Simulation summary

We ran PBE on a free-standing 2D crystal of SnSSe (remark: doubtful: the gap is so narrow that the bands may be crossed or inverted) and found that its theoretical smallest direct gap is 0.563 eV. We ran HSE06@PBE on Cd₅ZnSSe₅ (Cm) (+1.2% uniaxial strain along [010]) and found that its theoretical smallest direct gap is 1.463 eV. When Ge2SSe (R-3m) is calculated with rev-vdW-DF2 (remark: doubtful: the gap is so narrow that the bands may be crossed or inverted), the theoretical smallest direct gap is 0.030 eV. Measurements on Ge2SSe (alloy, Pnma) find a smallest direct gap of 1.38 eV (polarised absorption and photoreflectance). When LiInTe2 (P3m1) (+0.75% biaxial strain in the (0001) plane) is calculated with B3LYP, the theoretical smallest direct gap is 0.981 eV. Measurements on unstrained LiInTe2 (tetragonal, I-42d) find a band gap of 1.5 eV (direct).